Calculated properties

- tetragonal Mg$_{6}$AuAg in P4/mmm: PET-OMat-S (machine-learned potential) (remark: without LO-TO splitting) top zone-centre optical mode 296 1/cm
- wurtzite cadmium(II) telluride, +1.6% biaxial strain in the (0001) plane, other dimensions held: PBEsol (remark: without LO-TO splitting) top zone-centre optical mode 139 1/cm; vs experiment: unstrained CdTe (F-43m): highest zone-centre phonon = 141 cm⁻¹ (Raman scattering)
- hexagonal-diamond germanium, +3.6% biaxial strain in the (0001) plane, other dimensions held: Tersoff (force field) (remark: without LO-TO splitting) top zone-centre optical mode 310 1/cm; vs experiment: unstrained Ge (4-layer polytype, P63/mmc): highest zone-centre phonon = 299 cm⁻¹ (powder, Raman)
- hexagonal barium metagermanate in P6$_{3}$mc: MACE-MPA-0 (machine-learned potential) (remark: without LO-TO splitting) top zone-centre optical mode 628 1/cm
- tetragonal In$_{5}$PAs$_{4}$ in I-4, +2% biaxial strain in the (001) plane: PBE+D3(BJ) (remark: without LO-TO splitting) top zone-centre optical mode 299 1/cm
- trigonal In$_{2}$GaAsSb$_{2}$ in P3m1: PBE (remark: without LO-TO splitting) top zone-centre optical mode 201 1/cm
- tetragonal AlGaAs$_{2}$ in P-4m2, -1.6% biaxial strain in the (001) plane: PBEsol (remark: without LO-TO splitting) top zone-centre optical mode 396 1/cm
- Cs2FBr in Fm-3m: PBEsol (remark: without LO-TO splitting) top zone-centre optical mode 108 1/cm
- tetragonal Ba$_{3}$Ge$_{2}$ in P4$_{3}$2$_{1}$2: PET-OMAD-S (machine-learned potential) (remark: without LO-TO splitting) top zone-centre optical mode 192 1/cm
- Fe2CoAl in P4/mmm: MACE-MPA-0 (machine-learned potential) (remark: doubtful: it relaxed to a cell whose proportions differ from the given one's by over 8%; without LO-TO splitting) top zone-centre optical mode 293 1/cm
- rock-salt MgS in Fm-3m, +0.75% biaxial strain in the (111) plane: PBEsol (remark: without LO-TO splitting) top zone-centre optical mode 237 1/cm; vs experiment: unstrained MgS (Fm-3m): highest zone-centre phonon = 240 cm⁻¹ (infrared spectroscopy)
- MnFe4Pd2Ni3 in P4mm: PET-OMat-S (machine-learned potential) (remark: without LO-TO splitting) top zone-centre optical mode 266 1/cm
- trigonal InHfZr$_{3}$AlN$_{2}$ in P3m1: SevenNet-0 (machine-learned potential) (remark: without LO-TO splitting) top zone-centre optical mode 420 1/cm
- 2H-gold, +0.5% biaxial strain in the (11-20) plane: EAM (force field) (remark: without LO-TO splitting) top zone-centre optical mode 125 1/cm
- orthorhombic In$_{2}$AlAs$_{2}$Sb in Imm2: PET-OMAD-S (machine-learned potential) (remark: without LO-TO splitting) top zone-centre optical mode 324 1/cm
- α-gallium(III) nitride, +1.5% biaxial strain in the (0001) plane, other dimensions held: PBE (remark: without LO-TO splitting) top zone-centre optical mode 637 1/cm; vs experiment: unstrained GaN (P63mc): highest zone-centre phonon = 692 cm⁻¹ (300 K, inelastic x-ray scattering)
- hexagonal HfZr in P-6m2: PBE (remark: without LO-TO splitting) top zone-centre optical mode 126 1/cm
- orthorhombic ZrTiMo$_{2}$Si$_{4}$ in Pmm2: PET-OMat-S (machine-learned potential) (remark: without LO-TO splitting) top zone-centre optical mode 391 1/cm
- Cs2TeBr3I3 in R3m: SevenNet-l3i5 (machine-learned potential) (remark: without LO-TO splitting) top zone-centre optical mode 168 1/cm
- monoclinic Y$_{2}$GeSnO$_{7}$ in Cm: MACE-MPA-0 (machine-learned potential) (remark: without LO-TO splitting) top zone-centre optical mode 809 1/cm
- altaite (lead(II) telluride), +2.4% uniaxial strain along [001]: PBEsol (remark: without LO-TO splitting) top zone-centre optical mode 44 1/cm; vs experiment: unstrained PbTe (rock salt, Fm-3m): highest zone-centre phonon = 18 cm⁻¹ (5 K, optical spectroscopy)
- anatase (titania), +1.5% shear strain between [110] and [001]: PBEsol (remark: without LO-TO splitting) top zone-centre optical mode 622 1/cm; vs experiment: unstrained TiO2 (anatase, I41/amd): highest zone-centre phonon = 639 cm⁻¹ (powder, Raman)
- orthorhombic Ge$_{3}$Si$_{5}$ in Cmm2: Tersoff (force field) (remark: without LO-TO splitting) top zone-centre optical mode 515 1/cm
- SnSi3 in P3m1, +3.6% uniaxial strain along [1-100]: PET-MAD-S 1.6 (machine-learned potential) (remark: without LO-TO splitting) top zone-centre optical mode 464 1/cm